DFT results

HSEsol run on PbZrN2 [P3m1, trigonal], at 3 gigapascals finished: calculated band gap Eg = 1.22 eV
RPBE run on KBa2Ta3O9 [P-3m1, trigonal] finished: electronic DOS in a window of about ±0.4 eV centered on the Fermi energy = 0.193 states/eV per atom
LDA run on InBNP [Pmm2, orthorhombic] finished: electronic DOS in a window of about ±0.2 eV centered on the Fermi energy = 0.306 states/eV per atom
GGA-PBE run on MnSn2 [I4/mcm, tetragonal], +1% uniaxial deformation along [100] finished: c-axis length = 5.392 angstrom, ρ = 8.146 g/cm3, mean nearest-neighbor separation = 2.779 angstrom, min. Sn–1NN distance = 2.821 angstrom, distance from Sn to its farthest first-shell neighbor = 3.529 angstrom, ⟨ε⊥⟩ = -0.128 % [measured: unstrained MnSn2 (C16, I4/mcm): a = 6.659, c = 5.447 Å]
RPBE+D4 run on wurtzite AlN [P63mc], +3.6% shear strain between [0001] and [1-100] finished: lowest q = 0 optical phonon frequency ν_opt (minus sign if imaginary) = 233.0 cm⁻¹, mean clamped-ion dielectric constant = 4.477 [measured: unstrained AlN (P63mc): electronic permittivity 4.6]
r²SCAN run on SrGa2 [P6/mmm, hexagonal] finished: ΔEf = -0.61 eV per atom
SevenNet-0 (machine-learned potential) run on orthorhombic LaGaO3 finished: cell volume per atom = 12.2 Å³/atom [measured: volume 11.78 Å³/atom (diffraction)]
SevenNet-l3i5 (machine-learned potential) run on Ga4P3N [P-43m] finished: ΔEf = -0.24 eV per atom
GGA-PBE run on Ta6AlSiC4 [P-6m2] finished: ΔEf = -0.59 eV per atom
PET-OMat-S (machine-learned potential) run on Ga2AlNSb2 [Imm2, orthorhombic] finished: lowest q = 0 optical phonon frequency ν_opt (minus sign if imaginary) = 23.94 cm⁻¹
r²SCAN run on SnGeO4 [I-4m2], +2.4% uniaxial strain along [001] finished: lowest q = 0 optical phonon frequency ν_opt (minus sign if imaginary) = 159.9 cm⁻¹
LDA run on ZrCd2 [I4/mmm, tetragonal], -3% (001) biaxial strain finished: electronic DOS in a window of about ±0.2 eV centered on the Fermi energy = 0.653 states/eV per atom, average Fermi velocity = 5.679 10⁵ m/s
MACE-MPA-0 (machine-learned potential) run on Ni2Au3Al3 [P4mm, tetragonal] finished: cell volume per atom = 15.0 Å³/atom
PET-OMat-S (machine-learned potential) run on TaNbC2 [P-6m2, hexagonal] (remark: without LO-TO splitting) finished: highest Γ-point phonon frequency = 705 cm⁻¹
GGA-PBE run on cubic ScPb2TaO6 [Fm-3m, cubic] finished: ΔEf = -2.35 eV per atom
GW (G0W0 from PBE) run on cubic perovskite BaZrO3 finished: calculated band gap Eg = 4.60 eV [measured: band gap 5.3 eV (cubic perovskite)]
r²SCAN run on Fe4Co3Ni [Cmmm], +0.75% uniaxial strain along [010] finished: electronic DOS in a window of about ±0.2 eV centered on the Fermi energy = 0.767 states/eV per atom, spin polarisation in the vicinity of the Fermi level = -65.61 %, maximum local spin moment = 3.061 μB
WC run on Ag2Cu3Al3 [C2/m, monoclinic] finished: electronic DOS in a window of about ±0.2 eV centered on the Fermi energy = 0.226 states/eV per atom
LDA run on orthorhombic CuTe (remark: doubtful: it includes the strain energy of another functional's geometry) finished: ΔEf = -0.01 eV per atom [measured: formation enthalpy -6 kcal/mol, or -0.13 eV/atom (298 K)]
WC run on Ti4Sn2CN [P-3m1, trigonal] finished: ΔEf = -1.08 eV per atom
PBE+rVV10L run on RbTaF3 [Pm-3m, cubic] (remark: doubtful: a missing or small moment may come from starting with too little spin, or none) finished: cell volume per atom = 16.3 Å³/atom
PET-OMat-S (machine-learned potential) run on TaTi2VSi4 [Pmmm, orthorhombic] finished: lowest q = 0 optical phonon frequency ν_opt (minus sign if imaginary) = -54.90 cm⁻¹
MACE-MPA-0 (machine-learned potential) run on SnHfSi2O8 [Imm2, orthorhombic] (remark: without LO-TO splitting) finished: highest Γ-point phonon frequency = 872 cm⁻¹
GGA-PBE run on CoAl [Pm-3m, cubic], in the unit cell of IrAl finished: total magnetic moment per atom = 0.05 μB/atom
rev-vdW-DF2 run on Cu6SnSb [Pmm2, orthorhombic] finished: electronic DOS in a window of about ±0.2 eV centered on the Fermi energy = 0.244 states/eV per atom
PBE+D3(BJ) run on β-InSe finished: cell volume per atom = 29.2 Å³/atom
PBEsol+U run on CoF2 [P42/mnm], -3.6% biaxial strain in the (001) plane finished: maximum local spin moment = 2.737 μB, strain energy Es = 15.01 meV/atom, average of the two in-plane principal stresses (tension taken as positive) = -6.072 GPa [measured: unstrained CoF2 (P42/mnm): ordered moment 2.57 μB (for Co, at a low temperature)]
GGA-PBEsol run on SrSi2 [P6/mmm, hexagonal] finished: compression modulus = 56 GPa [measured: SrSi2 (SrSi2 type, P4332): bulk modulus 50.3 GPa]
GGA-PBEsol run on beta-GaN finished: total (electronic + ionic) dielectric constant = 10.5 [measured: static permittivity 9.4 (zincblende, 300 K)]
PET-OMat-S (machine-learned potential) run on Al2SeS, freestanding sheet, biaxial in-plane strain ε = +3% finished: strain energy Es = 14.87 meV/atom, avg. in-plane σ2D (tension > 0) = 2.527 N/m
r²SCAN run on GeSi3O8 [C2/m, monoclinic], -1% (010) biaxial strain finished: cell volume per atom = 8.0 Å³/atom
GGA-PBEsol run on MgCdZnS3 [P3m1, trigonal] finished: cell volume per atom = 22.1 Å³/atom